First-principles data

| Formula | Space group | Case | experiment | Method | Remark | Maximum zone-center phonon frequency (no LO-TO splitting) [cm-1] |
|---|---|---|---|---|---|---|
| AgAuCuZn | Pmmm, orthorhombic | - | - | PBEsol | without LO-TO splitting | 193 |
| Cu2MgSrZn2 | P-3m1, trigonal | constrained to the SrMgAu2Zn2 lattice | - | r2SCAN | without LO-TO splitting | 222 |
| L12 Pt3Ag | Pm-3m | - | - | PBEsol | without LO-TO splitting | 205 |
| As3Ga5In2P4 | Cm, monoclinic | - | - | PET-OMAD-S (machine-learned potential) | without LO-TO splitting | 354 |
| AsAuRb2 | Cmcm, orthorhombic | constrained to the Cs2AuAs lattice | - | r2SCAN | without LO-TO splitting | 193 |
| zinc telluride | F-43m, cubic | +0.5% uniaxial deformation along [111] | unstrained ZnTe (zinc blende, F-43m): highest zone-centre phonon 177 cm⁻¹ (single crystal, 300 K, off-resonance Raman) | r2SCAN | without LO-TO splitting | 176 |
| H5IrSr2 | I4mm, tetragonal | +1.2% uniaxial deformation along [001] | - | PBEsol+D3(BJ) | without LO-TO splitting | 1955 |
| Ca3Ni2O5 | Immm, orthorhombic | - | - | PBEsol | doubtful; without LO-TO splitting | 679 |